Computed values

Compound; Symmetry; System; Theory; Remark; Result; measured
high-pressure δ-divanadium pentoxide; -; -; r²SCAN; -; "density 4.23 g/cm^3; E_hull (compound itself excluded from the hull) 47 meV/atom; energy of cohesion 5.79 eV atom⁻¹"; "V2O5 (Pmmn): density = 3.357 g/cm³; V2O5 (orthorhombic, Pmmn): cohesive energy = 3802 kJ/mol, or 5.629 eV per atom (atomization energy at 0 K)"
monoclinic HfSiTe4; C2/m, #12; -; HSE; -; calculated VBM–CBM gap 0.79 eV; -
tetragonal lithium strontium germanate; I-42m, #121; -; r²SCAN; -; ΔEf -2.43 eV atom⁻¹; -
monoclinic sodium iron selenide (NaFeSe2); C2/c, #15; -; r²SCAN+rVV10; -; "density 4.13 g/cm^3; energy of cohesion 3.63 eV atom⁻¹"; -
cubic actinium aluminum oxide (AcAlO3); Pm-3m, #221; temperature: 300; r²SCAN; -; "lattice contribution to the thermal conductivity at 300 K, maximized over direction (Boltzmann equation, r2SCAN functional) 15.78 W m⁻¹ K⁻¹; r2SCAN BTE phonon thermal conductivity κph in the direction of poorest heat conduction at 300 K 15.78 W m⁻¹ K⁻¹; anisotropy factor κ_lat(max)/κ_lat(min) at T = 300 K from the BTE with the r2SCAN meta-GGA 1.00; isotope-pure κph at T = 300 K, averaged over directions (BTE, r2SCAN) 15.80 W m⁻¹ K⁻¹; average frequency-normalised phonon broadening at 300 K at the r2SCAN level 1.5 %; MFP below which phonons contribute 50% of κ_lat at 300 K (r²SCAN, BTE) 24.8 nm"; -
rhombohedral lutetium oxide chloride; R-3m, #166; -; optB86b-vdW; -; "density 6.85 g/cm^3; E_hull (compound itself excluded from the hull) -107 meV/atom"; -
orthorhombic antimonyl bromide; Pnma, #62; -; r²SCAN+D3; -; "dominant Raman peak position (shifts > 50 cm⁻¹) 175 cm^-1; Raman efficiency of the most intense line above 50 cm⁻¹ 19780.4 10⁻⁹ per cm and steradian; total Raman efficiency S_tot for shifts above 50 cm⁻¹ without LO lines 24708.0 10⁻⁹ per cm and steradian; area fraction of the most intense Raman band among all bands above 50 cm⁻¹ (excluding longitudinal modes) 80 %; maximum phonon frequency ω_max at the Gamma point (no NAC) 638 cm^-1"; -
simple cubic elemental bismuth; Pm-3m, #221; -; r²SCAN+rVV10; -; "density 10.26 g/cm^3; energy of cohesion 2.49 eV atom⁻¹; total density of states (TDOS) at EF 0.525 per eV per atom"; "Bi (R-3m): cohesive energy = 209.6 kJ/mol (sublimation enthalpy to atoms); Bi (native bismuth, R-3m): density = 9.8 g/cm³"
In3Cr5O12; R3; -; r²SCAN+U; -; density 5.93 g/cm^3; -
tetragonal zirconium(I) iodide; P4/nmm, #129; -; rev-vdW-DF2; -; calculated VBM–CBM gap 0.00 eV; -
orthorhombic sodium copper phosphide (Na2CuP); Cmcm, #63; -; r²SCAN; -; static dielectric constant ε0 14.4; -
rhombohedral NaAsF6; R-3; gap: HSE06, wavelength: 589, thickness: 500; an independent-particle absorption spectrum (r²SCAN, shifted to HSE06's gap); on HSE06's gap; "optical absorption coefficient α at 589 nm 0.00 per μm; photovoltaic efficiency limit for an absorber thickness of 500 nm 0.0 %; n at 589 nm 1.37; birefringence at 589 nm 0.000; Abbe number 105.8"; -
orthorhombic InHCl2; Immm, #71; -; r²SCAN; -; ΔEf -0.85 eV atom⁻¹; -
orthorhombic tellurium(VI) oxide; Pnma, #62; -; r²SCAN; -; volume per atom 11.8 Å3/atom; TeO3 (R-3c): volume = 11.27 Å³/atom (diffraction)
orthorhombic In3IBr2; Cmcm, #63; -; r²SCAN, of the electrons alone; -; "refraction index 2.818; optical birefringence 0.326"; -
Ca2Pb; Pnma; -; r²SCAN+rVV10; -; ΔEf -0.71 eV atom⁻¹; formation enthalpy = -51.5 kcal/mol (298 K)
trigonal In3Se3Cl; P3m1, #156; -; HSE06+D3; -; magnetic moment per atom 0.00 Bohr magnetons per atom; -
rhombohedral Sn2SeI2; R-3m, #166; -; r²SCAN+rVV10; -; static dielectric constant ε0 94.3; -
NOF3; P-3m1; -; HSE; -; calculated direct gap Eg^dir 7.53 eV; -
tetragonal Lu-Hg-In compound LuHgIn2; P4/mmm, #123; -; r²SCAN; -; "density 10.89 g/cm^3; E_hull (compound itself excluded from the hull) -8 meV/atom; energy of cohesion 2.79 eV atom⁻¹; total density of states (TDOS) at EF 0.30 per eV per atom"; -
rhombohedral Lu-Y-Bi compound LuYBi2; R-3m, #166; -; r²SCAN; -; magnetic moment per atom 0.00 Bohr magnetons per atom; -
tetragonal NaLi2BN2; I4/mmm, #139; -; r²SCAN; -; me* 0.52 m₀; -
MgZnTe2; I-42d; -; r²SCAN+rVV10; -; "maximum eigenvalue of the hole effective-mass tensor 0.71 m₀; energy separation to the next band at the valence band maximum 0.02 eV; smallest splitting between the lowest and next conduction bands near the conduction band minimum 0.28 eV; closest approach in energy of the top valence band to the next lower band around the VBM 0.00 eV"; -
AlAsO4; I41md; -; r²SCAN; -; static dielectric constant ε0 13.8; -
orthorhombic YThB2N2; Amm2, #38; -; GGA-PBEsol; -; room-temperature resistivity 9.4 uOhm cm; -
tetragonal technetium zinc silicide (Tc2ZnSi2); I4/mmm, #139; -; GGA-PBEsol; -; ΔEf -0.41 eV atom⁻¹; -
tetragonal barium gold mercury antimonide (Ba4AuHgSb2); P4/mmm, #123; -; r²SCAN+rVV10; -; magnetic moment per atom 0.00 Bohr magnetons per atom; -
LiBO2; P21/c; -; r²SCAN; -; volume per atom 9.2 Å3/atom; volume = 9.26 Å³/atom (diffraction)
rhombohedral Li-Lu-Ga compound Li8LuGa; R-3m, #166; -; a learned potential, which relaxed it where DFT didn't; -; "volume from machine-learning force field relaxation without DFT refinement 19.14 Å3/atom; formation energy (MLIP relaxation, no DFT) 0.030 eV atom⁻¹; energy relative to competing phases after MLIP-only relaxation 161 meV/atom"; -
AgBe2AlS4; R3m; -; GGA-PBEsol; -; volume per atom 16.0 Å3/atom; -
tetragonal molybdenum rhenium aluminum boride (Mo2ReAlB2); I-4m2, #119; -; r²SCAN; -; volume per atom 11.6 Å3/atom; -
hexagonal indium tantalum selenide (InTa3Se6); P-62m, #189; -; r²SCAN; -; volume per atom 26.0 Å3/atom; -